First-principles data

formula & space group & system & functional & remark & result & observed \\
\hline
Na2MnFeF6 & C2/m & - & HSE03 & not the ground state & calculated E_gap 3.00 eV & - \\
TaNbV2O10 & Pm & (100) in-plane biaxial strain of -0.5% & WC & - & average electron effective mass 1.28 mₑ & - \\
2H-WSe2 & - & (0001) in-plane biaxial strain of +0.5% & MACE-MPA-0+D3(BJ) (machine-learned potential) & - & energy difference ΔE with respect to the unstrained lattice 0.696 meV/atom; direction-averaged in-plane stress σip (positive for tension) 1.062 GPa & - \\
W2Mo2SSe7 & Pm & - & PBE+SOC & - & calculated E_gap 0.69 eV & - \\
ZnOsAs2 & R3m & - & MACE-MPA-0 (machine-learned potential) & - & formation energy from the elements 0.25 eV per atom & - \\
ThCr2Si2-type SrPd2Sb2 & - & (001)-plane biaxial strain: +1.5%, cell clamped out of plane & PBEsol & - & average DOS within approximately ±0.2 eV of the Fermi level 0.381 states/eV per atom; energy difference ΔE with respect to the unstrained lattice 5.521 meV/atom; direction-averaged in-plane stress σip (positive for tension) 2.421 GPa & - \\
R8 Ge & R-3 & - & vdW-DF-cx & doubtful: it includes the strain energy of another functional's geometry & energy relative to the lonsdaleite phase 95.90 meV/atom & - \\
RbLaSn2O6 & P4/mmm & - & MACE-MPA-0 (machine-learned potential) & - & lowest ω_opt(Γ) (< 0 if imaginary) 35.77 cm-1 & - \\
Hf3SnO8 & I-42m & - & r2SCAN & - & calculated E_gap 4.45 eV & - \\
ThRu3Si2 & P6/mmm & - & LAK & - & average DOS within approximately ±0.2 eV of the Fermi level 0.526 states/eV per atom & - \\
MgZnO2 & P3m1 & +1% biaxial strain in the (0001) plane & PBE & without LO-TO splitting & highest Γ-point phonon frequency 508 cm-1 & - \\
Pt5NiGe3Si & Amm2 & +1.5% shear strain between [010] and [100] & PBE & - & average DOS within approximately ±0.2 eV of the Fermi level 0.404 states/eV per atom; energy difference ΔE with respect to the unstrained lattice 0.574 meV/atom; τ 0.788 GPa & - \\
BaSnO2S & P4/mmm & - & RPBE & - & calculated E_gap 0.00 eV & - \\
Sr2HfZrO6 & P4/mcc & - & SevenNet-l3i5 (machine-learned potential) & - & cell volume per atom 14.2 Å3/atom & - \\
NbTaSi2 & Pmm2 & - & PBEsol & - & formation energy from the elements -0.39 eV per atom & - \\
Co5Pd & Amm2 & (001) in-plane biaxial strain of +3% & PBEsol & doubtful & energy difference ΔE with respect to the unstrained lattice 23.82 meV/atom & - \\
zinc-blende SiGe & F-43m & - & PBEsol & - & average electron effective mass 0.27 mₑ & - \\
rhombohedral InSe & - & uniaxially strained by -2% along [11-20] & PET-MAD-S 1.6+D3(BJ) (machine-learned potential) & - & cell volume per atom 29.0 Å3/atom & - \\
Sn & Fm-3m & +2.4% uniaxial strain along [111] & LDA & doubtful: the k-mesh, or the interpolation on it, may be too coarse & cell volume per atom 26.0 Å3/atom & unstrained Sn (I41/amd): volume 27.05 Å³/atom (diffraction) \\
FeCoPt & I4mm & - & revTPSS & - & average DOS within approximately ±0.2 eV of the Fermi level 0.861 states/eV per atom; avg. Fermi velocity vF 3.528 10⁵ m/s; spin polarization ratio near the Fermi energy -60.65 %; maximum local spin moment 2.882 μB & - \\
W2Ge3C5 & I-4m2 & - & SCAN & doubtful: it includes the strain energy of another functional's geometry & formation energy from the elements 0.62 eV per atom & - \\
Mo2S3Se & - & sheet & GFN1-xTB (tight binding) & - & average electron effective mass 0.55 mₑ & - \\
Ni6SbTe2 & I4mm & - & PET-MAD-S 1.6 (machine-learned potential) & - & cell volume per atom 15.2 Å3/atom & - \\
NaLaTi2O6 & P4/mmm & - & LDA & - & calculated direct band gap 2.115 eV & - \\